DFT results

FeS [P4/nmm], sheet, 3 layers
functional: PBE+D3(BJ)
remark: doubtful
N(E) within ~0.2 eV of EF: 0.511 states/eV per atom

cubic NiAsSe [P213, cubic]
functional: PET-OMat-S (machine-learned potential)
ΔEf: -0.29 eV atom⁻¹

zinc-blende SiGe [F-43m], (110) surface, 21.5 Å film, hydrogen-capped
functional: LAK
remark: doubtful: it includes the strain energy of another functional's geometry
surface energy γ relative to the bulk crystal and gas-phase H2: 0.171 J/m^2

monoclinic Ag3Na2Cl5 [C2/m, monoclinic], (010) slab, 7.9 Å film
functional: PBE+D3
EA: 2.90 eV

hexagonal CrSe2 [P63/mmc, hexagonal], neutral V_Cr, under +1% of biaxial strain in the (0001) plane, 24-atom cell
functional: LDA
remark: doubtful: the moment doesn't fit the electron count, so bands are partly filled on this k-mesh
cell spin magnetic moment: 2.908 μ_B
highest spin moment of any atom: 1.015 μ_B

tetragonal Be2SiGeAs4 [I-4, tetragonal]
functional: PBE
mass per unit volume: 4.379 g/cc
average distance from each atom to its closest neighbor: 2.305 Å
lattice parameter along the a axis: 5.409 Å
lattice parameter c: 10.85 Å
mean interatomic distance between germanium and its 4 nearest neighbouring atoms: 2.463 Å
mean interatomic distance between silicon and its 4 nearest neighbouring atoms: 2.393 Å

monoclinic Co3Ti2HfGe2Si [Pm, monoclinic]
functional: PBEsol
V/N: 13.5 Å³/atom

antiperovskite SnCa3O
functional: SevenNet-l3i5 (machine-learned potential)
V/N: 22.8 Å³/atom
experiment: volume 22.59 Å³/atom (diffraction)

fcc Ir [Fm-3m], neutral Ir vacancy, 27-atom cell, from the pure elements
functional: GFN1-xTB (tight binding)
defect formation energy: -0.49 eV
experiment: Ir (Fm-3m): vacancy formation energy 1.97 eV

orthorhombic Ga4Sb3Bi [Pmm2, orthorhombic]
functional: PBEsol
bulk modulus: 49 GPa

trigonal GeSi2C2Sn [P3m1, trigonal], neutral V_Sn, 24-atom cell
functional: optB88-vdW
N(E) within ~0.4 eV of EF: 0.245 states/eV per atom

GeSb2Se4, neutral Se_Ge in a sheet, 28-atom cell
functional: rev-vdW-DF2
remark: doubtful
EA: 4.81 eV

GeHf3O8 [P-4m2]
functional: PBEsol
lattice parameter along the a axis: 6.142 Å
lattice parameter c: 8.692 Å

monoclinic SnSi2GeO8 [Pm, monoclinic]
functional: PBE
hole eff. mass (directional harmonic avg.): 1.465 m_e
polycrystalline shear modulus in the Voigt-Reuss-Hill approximation: 134.1 GPa
Hill-averaged Young's modulus: 335.4 GPa
maximum zone-centre phonon frequency ω_max of the modelled cell: 848.8 cm-1
formation energy referenced to the P2/m phases of SnSi3O8 and SnGe3O8: 12.65 meV atom⁻¹

rhombohedral MoSi7C8 [R3m, rhombohedral], N_C (site 5 of 8), 12.5% N
functional: TPSS
N(E) within ~0.4 eV of EF: 0.216 states/eV per atom

α-quartz GeO2 [P3221, trigonal]
functional: HSE06@PBE
computed band gap Eg: 5.29 eV
experiment: band gap 6.6 eV (hexagonal, quartz type)

Sb4Se3Te3 [C2/m], (010) surface, 6.2 Å film
functional: WC
remark: doubtful: the gap is so narrow that the bands may be crossed or inverted
computed band gap Eg: 0.05 eV
experiment: bulk Sb2Se1.5Te1.5 (alloy): optical gap 0.09 eV (optical properties)

fluorite-type Al2Cu [Fm-3m]
functional: r2SCAN
ΔEf: -0.21 eV atom⁻¹
experiment: Al2Cu (I4/mcm): formation enthalpy -9.75 kcal/mol (298 K)

monoclinic Ir2Mn2LaAs12 [C2/m, monoclinic]
functional: HSE06
computed band gap Eg: 0.00 eV

tetragonal CaLiSb [P4/nmm, tetragonal], Sn_Sb, under +1% of biaxial strain in the (001) plane (on the ordered crystal's own axes), 1 in 8
functional: PBEsol
energy of substitution: 1.33 eV

zinc blende CuI
functional: PBE0
computed band gap Eg: 3.40 eV
experiment: band gap 2.95 eV (sphalerite, 298 K, direct)

NiAuSn2 [P-3m1], (11-20) surface, 6.3 Å film
functional: PET-OMat-S (machine-learned potential)
surface formation energy: 0.80 J/m^2

orthorhombic AgK2Sb [Cmcm, orthorhombic]
functional: PBEsol
remark: doubtful: it includes the strain energy of another functional's geometry
ΔEf: -0.37 eV atom⁻¹

ScNbSi2 [Pmc21], neutral Si interstitial, 32-atom cell, from the pure elements
functional: r2SCAN
remark: doubtful: it includes the strain energy of another functional's geometry
defect formation energy: 3.87 eV